Simulation summary

WC gives CCr2Fe2 (P4/mmm, No. 123) (remark: doubtful) a calculated E_gap of 0.00 eV. r2SCAN predicts that HfSe (P-6m2, No. 187) (keeping the HfS lattice) has a calculated E_gap of 0.00 eV. HSE03 predicts that SnSi2CO8 (P-4m2) has a calculated E_gap of 4.76 eV. HSE06@PBE gives B1 AlN a calculated E_gap of 6.00 eV. As measured, AlN (phase not stated) has a band gap of 6.2 eV (298 K, second group's measurement, ±0.1 eV, optical absorption). GW (G0W0@PBE) gives Cl2HgO2Ti (Pmm2, No. 25) a calculated E_gap of 2.92 eV. GW (G0W0@PBE) predicts that GaInN2 (P-4m2, No. 115) has a calculated E_gap of 0.79 eV. Measurements on In0.5Ga0.5N (alloy, wurtzite, P63mc) find a band gap of 1.75 eV (film, 295 K, optical absorption). PBE0@PBE gives CdPbSeTe (P3m1, No. 156) a calculated E_gap of 1.78 eV. HSE06 gives BiSbTe3 (R3m, No. 160) (+1.5% strain applied along the [11-20] axis) a calculated E_gap of 0.28 eV. PBEsol predicts that Pd2Ni3 (R-3m) has a calculated E_gap of 0.00 eV. PBEsol gives F2H2InLi (R3m, No. 160) a calculated E_gap of 1.95 eV. PBE gives an ultrathin sheet of Sb2Te3 a calculated E_gap of 0.78 eV. WC gives NbMo3Se8 (P-6m2) a calculated E_gap of 0.00 eV.